compound	space group	system	experimental value	functional	remark	result
B1 zirconium mononitride	-	-	C44 138 GPa (295 K, neutron scattering), Poisson's ratio 0.25, Debye temperature 515 K (calorimetric, heat capacity)	DFT-LDA	-	elastic constant C44 125.0 GPa; Poisson's ratio (Hill average) 0.252; longitudinal speed of sound in a polycrystal 8.179 km/s; transverse speed of sound in a polycrystal 4.712 km/s; elastic Debye temperature 687.1 K
CoNiSnSi	P4mm	-	-	PET-OMat-S (machine-learned potential)	-	elastic constant C44 66.56 GPa; Poisson's ratio (Hill average) 0.376
Pt3Sn	Pm-3m	lattice fixed to that of Ti3Sn	-	GGA-PBE	-	elastic constant C44 42.03 GPa; Poisson's ratio (Hill average) 0.363; longitudinal speed of sound in a polycrystal 3.324 km/s; transverse speed of sound in a polycrystal 1.542 km/s; elastic Debye temperature 197.2 K
Y2PTe2Se	P-3m1	-	-	MACE-MPA-0 (machine-learned potential)	-	elastic constant C44 38.62 GPa; Poisson's ratio (Hill average) 0.315; longitudinal speed of sound in a polycrystal 4.125 km/s; transverse speed of sound in a polycrystal 2.143 km/s; elastic Debye temperature 241.8 K
CdCu3S4	P3m1	-	-	SevenNet-0 (machine-learned potential)	-	elastic constant C44 9.66 GPa; Poisson's ratio (Hill average) 0.415; longitudinal speed of sound in a polycrystal 4.432 km/s; transverse speed of sound in a polycrystal 1.693 km/s; elastic Debye temperature 212.7 K
CaSnO2S	P4/mmm	lattice fixed to that of CaTiO2S	-	MACE-MPA-0 (machine-learned potential)	-	elastic constant C44 33.66 GPa; Poisson's ratio (Hill average) 0.336; longitudinal speed of sound in a polycrystal 7.695 km/s; transverse speed of sound in a polycrystal 3.827 km/s; elastic Debye temperature 520.4 K
HfZrSnS6	P3m1	-	-	SevenNet-0 (machine-learned potential)	-	elastic constant C44 29.75 GPa; Poisson's ratio (Hill average) 0.387; longitudinal speed of sound in a polycrystal 4.814 km/s; transverse speed of sound in a polycrystal 2.068 km/s; elastic Debye temperature 251.8 K
ScCdInO4	R3m	-	-	MACE-MPA-0+D3(BJ) (machine-learned potential)	-	elastic constant C44 20.23 GPa; Poisson's ratio (Hill average) 0.387; longitudinal speed of sound in a polycrystal 5.571 km/s; transverse speed of sound in a polycrystal 2.388 km/s; elastic Debye temperature 333.9 K
Ga5AlPAs5	P3m1	-	-	SevenNet-0 (machine-learned potential)	-	elastic constant C44 26.16 GPa
TaWCo6	P4/mmm	-	-	SevenNet-0 (machine-learned potential)	-	elastic constant C44 98.93 GPa; Poisson's ratio (Hill average) 0.369; longitudinal speed of sound in a polycrystal 5.302 km/s; transverse speed of sound in a polycrystal 2.413 km/s; elastic Debye temperature 354.7 K
GaAl2SbAs2	P3m1	-	-	PET-MAD-S 1.6 (machine-learned potential)	-	elastic constant C44 32.04 GPa; Poisson's ratio (Hill average) 0.255; Vickers hardness (empirical estimate) 5.285 GPa; longitudinal speed of sound in a polycrystal 4.933 km/s; transverse speed of sound in a polycrystal 2.828 km/s; elastic Debye temperature 319.9 K
Ga3PAs2	I-4m2	lattice fixed to that of In3PAs2	-	GGA-PBE	doubtful	elastic constant C44 29.60 GPa; Poisson's ratio (Hill average) -0.020; longitudinal speed of sound in a polycrystal 3.783 km/s; transverse speed of sound in a polycrystal 2.701 km/s; elastic Debye temperature 284.9 K
Ti4SiN3	P63/mmc	-	-	PET-OMat-S (machine-learned potential)	-	elastic constant C44 155.3 GPa; Poisson's ratio (Hill average) 0.258; longitudinal speed of sound in a polycrystal 8.896 km/s; transverse speed of sound in a polycrystal 5.084 km/s; elastic Debye temperature 756.2 K
2H-aluminium phosphide	-	-	AlP (F-43m): Debye temperature 687 K (300 K); AlP (zincblende, F-43m): Knoop hardness 500 kgf/mm² (300 K)	GFN1-xTB (tight binding)	-	elastic constant C44 30.81 GPa; Poisson's ratio (Hill average) 0.272; Vickers hardness (empirical estimate) 5.593 GPa; longitudinal speed of sound in a polycrystal 7.265 km/s; transverse speed of sound in a polycrystal 4.069 km/s; elastic Debye temperature 484.8 K
Hg3Zn3S5Se	P3m1	-	-	PET-OMat-S (machine-learned potential)	-	elastic constant C44 20.76 GPa
Al4TeSeS2	P3m1	-	-	SevenNet-l3i5+D3(BJ) (machine-learned potential)	-	elastic constant C44 4.94 GPa
Hg3S2Se	I-4m2	lattice fixed to that of Cd3S2Se	-	PET-MAD-S 1.6 (machine-learned potential)	-	elastic constant C44 16.53 GPa; Poisson's ratio (Hill average) 0.418; longitudinal speed of sound in a polycrystal 3.072 km/s; transverse speed of sound in a polycrystal 1.153 km/s; elastic Debye temperature 130.8 K
ThInTe	P4/nmm	lattice fixed to that of ThBiTe	-	PET-OMat-S (machine-learned potential)	-	elastic constant C44 25.50 GPa; Poisson's ratio (Hill average) 0.301; longitudinal speed of sound in a polycrystal 3.129 km/s; transverse speed of sound in a polycrystal 1.669 km/s; elastic Debye temperature 175.8 K
rock-salt hafnium mononitride	-	-	C44 150 GPa (rock salt), Poisson's ratio 0.28 (sound velocity), Debye temperature 291 K (NaCl type, 298 K, diffraction, X-ray Debye-Waller factors)	r2SCAN meta-GGA	-	elastic constant C44 130.8 GPa; Poisson's ratio (Hill average) 0.255; longitudinal speed of sound in a polycrystal 6.113 km/s; transverse speed of sound in a polycrystal 3.505 km/s; elastic Debye temperature 513.9 K
Hg4Se3Te	P3m1	lattice fixed to that of Cd4Se3Te	-	GGA-PBEsol	-	elastic constant C44 10.57 GPa; Poisson's ratio (Hill average) 0.393; longitudinal speed of sound in a polycrystal 2.925 km/s; transverse speed of sound in a polycrystal 1.228 km/s; elastic Debye temperature 133.7 K
CdHgSnTe4	I-4	-	-	PET-OMat-S (machine-learned potential)	-	elastic constant C44 13.72 GPa
TiAlN2	P-4m2	-	-	SevenNet-l3i5 (machine-learned potential)	-	elastic constant C44 80.75 GPa; Poisson's ratio (Hill average) 0.349; longitudinal speed of sound in a polycrystal 8.909 km/s; transverse speed of sound in a polycrystal 4.292 km/s; elastic Debye temperature 636.2 K
anatase titania	-	-	TiO2 (phase not stated): longitudinal speed of sound 9.26 km/s (298 K), Debye temperature 781 K (298 K, from elastic constants, sound velocities); TiO2 (rutile, P42/mnm): Poisson's ratio 0.27 (isotropic average), transverse speed of sound 5.14 km/s (polycrystal, Hill average from single-crystal data)	SevenNet-0 (machine-learned potential)	-	elastic constant C44 41.44 GPa; Poisson's ratio (Hill average) 0.373; longitudinal speed of sound in a polycrystal 8.028 km/s; transverse speed of sound in a polycrystal 3.607 km/s; elastic Debye temperature 533.0 K
Au3SbS3	R3c	-	-	PET-OMat-S+D3(BJ) (machine-learned potential)	-	elastic constant C44 26.23 GPa; Poisson's ratio (Hill average) 0.342; longitudinal speed of sound in a polycrystal 2.818 km/s; transverse speed of sound in a polycrystal 1.382 km/s; elastic Debye temperature 166.5 K
bcc tantalum metal	-	-	C44 82 GPa (bcc, 300 K, adiabatic), Poisson's ratio 0.342 (fiber), longitudinal speed of sound 4.16 km/s, transverse speed of sound 2036 m/s (293 K), Debye temperature 240 K (low-temperature value)	r2SCAN meta-GGA	-	elastic constant C44 78.29 GPa; Poisson's ratio (Hill average) 0.352; longitudinal speed of sound in a polycrystal 4.212 km/s; transverse speed of sound in a polycrystal 2.014 km/s; elastic Debye temperature 256.9 K
caesium hexafluorotitanate (Cs2TiF6)	P-3m1	lattice fixed to that of Tl2TiF6	-	PET-MAD-S 1.6 (machine-learned potential)	-	elastic constant C44 29.91 GPa; Poisson's ratio (Hill average) 0.308; longitudinal speed of sound in a polycrystal 4.312 km/s; transverse speed of sound in a polycrystal 2.270 km/s; elastic Debye temperature 299.5 K
Li2AgBi	Fm-3m	-	-	GGA-PBE	-	elastic constant C44 32.32 GPa; Poisson's ratio (Hill average) 0.378
Ge2S3Se	P3m1	-	-	PBE+D3(BJ)	-	elastic constant C44 10.99 GPa
Zr5NbC3N3	P3m1	-	-	MACE-MPA-0 (machine-learned potential)	-	elastic constant C44 171.1 GPa
TaNb2Ru9	P4/mmm	-	-	PET-MAD-S 1.6 (machine-learned potential)	-	elastic constant C44 148.2 GPa
Ta3Al3C5	P63/mmc	-	-	SevenNet-0 (machine-learned potential)	-	elastic constant C44 101.3 GPa; Poisson's ratio (Hill average) 0.297; longitudinal speed of sound in a polycrystal 6.146 km/s; transverse speed of sound in a polycrystal 3.302 km/s; elastic Debye temperature 486.7 K
NiClI	R3m	-	-	PBE+D3(BJ)	-	elastic constant C44 6.85 GPa; largest spin moment on one atom 1.316 μB